formula & symmetry & system & theory & remark & result & experiment \\
\hline
Si$_4$C$_3$Ge & P6$_3$mc & -1.5% [0001] uniaxial strain & DFT (PBEsol) & - & V/N 12.4 A^3/atom & - \\
Cs$_3$Sb$_2$I$_9$ & P$\bar{3}$m1 & biaxially strained by +0.8% in the (0001) plane & DFT (PBE) & without LO-TO splitting & highest-frequency Γ mode without LO–TO splitting 157 1/cm & unstrained Cs3Sb2I9 (layered polymorph, P-3m1): highest zone-centre phonon 166.3 cm⁻¹ (powder, 300 K, Raman spectroscopy) \\
AlPt$_2$ & I4/mmm & - & AM05 & doubtful & average band velocity magnitude at E$_F$ 8.229 10⁵ m/s & - \\
TaWO4 & Pmn21 & - & DFT (PBE) & - & theoretical density 10.16 g/cc; average distance from each atom to its closest neighbor 2.001 Å; lattice parameter a 2.795 Å; b lattice parameter 10.01 Å; length of lattice vector c 5.005 Å; average of the 6 shortest interatomic distances from the Ta site 2.058 Å & - \\
InB$_2$N$_3$ & Fmm2 & in the unit cell of GaB$_2$N$_3$ & r2SCAN+rVV10 & - & harmonic mean of the directional hole effective masses 1.044 m0 & - \\
h-BN & P63/mmc & +2.4% biaxial strain in the (0001) plane & DFT-LDA & - & V/N 9.2 A^3/atom & unstrained BN (P63/mmc): volume 9.04 Å³/atom (diffraction) \\
IrCo3Si4 & Pm & - & PET-OMat-S (machine-learned potential) & - & bulk modulus 191 GPa & - \\
LaCeCu2Sn2 & P-3m1 & - & DFT (PBE) & - & magnetic moment 0.15 μB/atom & - \\
InGaSSe & P$\bar{6}$m2 & at a pressure of 4 GPa & PBE+D3(BJ) & - & lattice parameter a 3.714 Å; length of lattice vector c 15.41 Å; theoretical density 5.329 g/cc; average distance from each atom to its closest neighbor 2.476 Å; shortest Ga–neighbor distance in the first coordination shell 2.374 Å; longest Ga bond length in the first coordination shell 2.419 Å & - \\
YNbCS & R3m & - & DFT (PBEsol) & - & heat of formation -1.08 eV per atom & - \\
Na3As-type Na$_3$Sb & - & biaxially strained by -0.75% in the (0001) plane & WC & - & harmonic mean of the directional hole effective masses 0.202 m0; E$_{strained}$ − E$_{unstrained}$ 0.614 meV/atom; average in-plane stress (σ$_{xx}$ + σ$_{yy}$)/2 (tensile > 0) -0.452 GPa & - \\
HfW$_2$ZrSi$_4$ & Pm & - & PET-OMat-S (machine-learned potential) & without LO-TO splitting & highest-frequency Γ mode without LO–TO splitting 440 1/cm & - \\